Computed values

| formula | symmetry | case | observed | method | remark | result |
|---|---|---|---|---|---|---|
| calcium zinc oxide (Ca$_{2}$ZnO$_{3}$) | Immm, no. 71 | +2.4% biaxial strain parallel to (001) | - | HSE06@PBE | - | calculated smallest valence-to-conduction band gap at the same k-point 4.012 eV |
| barium titanium tin oxide (Ba$_{2}$TiSnO$_{6}$) | P4/mmm, no. 123 | uniaxial strain ε = +3% along [100] | - | DFT-PBEsol | - | cell length c 4.041 Å; ρ$_{calc}$ 6.558 g cm⁻³; mean nearest-neighbour (NN) spacing 2.174 Å; minimum first-shell distance around Ba 2.851 Å; longest Ba–X distance (X = first-shell neighbor) 2.952 Å; average Poisson strain -0.654 % |
| Y$_{2}$GeSnO$_{7}$ | Cm, no. 8 | -2.25% (010) biaxial strain, out-of-plane dimension fixed | - | optB88-vdW | doubtful: it includes the strain energy of another functional's geometry | strain energy 8.833 meV per atom |
| Co$_{2}$BaCN | Fmmm, no. 69 | +3% biaxial strain parallel to (001) | - | DFT-PBEsol | - | longest Ba–X distance (X = first-shell neighbor) 3.300 Å; lattice strain perpendicular to the (001) planes -2.153 % |
| rock-salt ZnTe | Fm-3m | - | ZnTe (zinc blende, F-43m): highest zone-centre phonon = 177 cm⁻¹ (single crystal, 300 K, off-resonance Raman) | PET-OMAD-S (machine-learned potential) | without LO-TO splitting | maximum zone-center phonon frequency (no LO-TO splitting) 85 cm-1 |
| ordered InP$_{0.5}$As$_{0.5}$ | P$\bar{4}$m2, no. 115 | - | - | DFT-PBEsol | - | B$_{0}$ 61 GPa |
| lead titanium tin oxide (Pb$_{2}$TiSnO$_{6}$) | I4mm, no. 107 | - | - | SevenNet-0 (machine-learned potential) | - | formation energy per atom -1.87 eV per atom |
| potassium magnesium antimonide (KMgSb) | P4/nmm, no. 129 | -1% biaxial strain parallel to (001) | unstrained KMgSb (P4/nmm): volume = 31.65 Å³/atom (diffraction) | PET-OMat-S (machine-learned potential) | - | atomic volume 32.2 Å³ per atom |
| HfPbSb$_{2}$S$_{2}$ | P4mm, no. 99 | - | - | DFT-r2SCAN | - | atomic volume 24.6 Å³ per atom |
| Ga3AlB2N6 | Cm | at 10 GPa | - | DFT (LDA) | - | atomic volume 8.8 Å³ per atom |
| wurtzite cadmium(II) selenide | P6$_{3}$mc, no. 186 | uniaxial strain ε = -1% along [0001] | unstrained CdSe (P63mc): volume = 28.05 Å³/atom (diffraction) | PET-OMat-S+D3(BJ) (machine-learned potential) | - | atomic volume 28.6 Å³ per atom |
| Ge$_{2}$SbGaTe$_{5}$ | P3m1, no. 156 | +1.6% (0001) biaxial strain, out-of-plane dimension fixed | - | DFT-r2SCAN | - | mean density of states in a window of roughly ±0.2 eV centred on E$_{F}$ 0.220 states/eV per atom |
| Fe-Pt-Ni compound FePt$_{2}$Ni | P$\bar{6}$m2, no. 187 | - | - | EAM (force field) | without LO-TO splitting | maximum zone-center phonon frequency (no LO-TO splitting) 265 cm-1 |
| rubidium silver iodide (RbAgI$_{2}$) | P$\bar{3}$m1, no. 164 | - | - | DFT-PBE | - | formation energy per atom -0.89 eV per atom |
| lanthanum niobium oxide (La$_{3}$NbO$_{7}$) | Cmcm, no. 63 | uniaxial strain ε = +1.2% along [100] | - | DFT-r2SCAN | - | longest O–X distance (X = first-shell neighbor) 2.440 Å; average Poisson strain -0.475 % |
| strontium hafnium tin oxide (Sr$_{2}$HfSnO$_{6}$) | P4/m, no. 83 | in the Sr$_{2}$HfPbO$_{6}$ lattice | - | DFT-PBEsol | - | calculated smallest valence-to-conduction band gap at the same k-point 3.154 eV |
| tantalum niobium oxide (TaNbO$_{5}$) | P2/m, no. 10 | +1.5% [001]/[010] shear strain | - | DFT-r2SCAN | - | mean nearest-neighbour (NN) spacing 1.934 Å; minimum first-shell distance around Nb 1.863 Å; longest Nb–X distance (X = first-shell neighbor) 2.094 Å |
| calcium aluminum zirconium oxide (CaAl$_{2}$ZrO$_{6}$) | R32, no. 155 | - | - | DFT-PBE | doubtful | CBM effective mass 1.32 m_0 |
| AlBNP | R3m, no. 160 | - | - | PET-OMAD-S (machine-learned potential) | - | frequency of the lowest Γ-point optical mode (negative values denote imaginary frequencies) 186.8 cm-1 |
| 1T-molybdenum(IV) selenide | - | - | MoSe2 (P63/mmc): band gap = 1.06 eV (single crystal, indirect, photocurrent spectroscopy) | HSE03 | - | calculated E$_{g}$ 0.00 eV |
| GeSiCSn | Pmm2, no. 25 | at a pressure of 3 GPa | - | revPBE | - | mean density of states in a window of roughly ±0.2 eV centred on E$_{F}$ 0.243 states/eV per atom; mean Fermi velocity ⟨v$_{F}$⟩ 8.888 10⁵ m/s |
| 1T-hafnium(IV) selenide | - | - | band gap = 1.1 eV | DFT (LDA) | doubtful: the gap is so narrow that the bands may be crossed or inverted | calculated E$_{g}$ 0.14 eV |
| lithium manganese cobalt oxide (Li$_{7}$Mn$_{4}$CoO$_{12}$) | C2, no. 5 | +1% biaxial strain parallel to (001) | - | PBE0 | not the ground state | net magnetic moment μ 0.58 μ_B/atom |
| Ti2MoN3 | P-3m1 | at 5 GPa | - | SCAN | - | atomic volume 9.5 Å³ per atom |